BEEF-vdW predicts that SrIrFeGe2 [I-4m2] has a calculated Eg of 0.00 eV.
r2SCAN0+SOC gives BeCd2Zn5Te8 [R3m] a calculated Eg of 2.52 eV.
HSE06 predicts that RbBiS2 [R3m] has a calculated Eg of 1.97 eV. In experiments on RbBiS2 (R-3m), the band gap is 1.36 eV (300 K, thermal gap).
MGGAC gives BeHg4Se5 [I-4] a calculated Eg of 0.90 eV.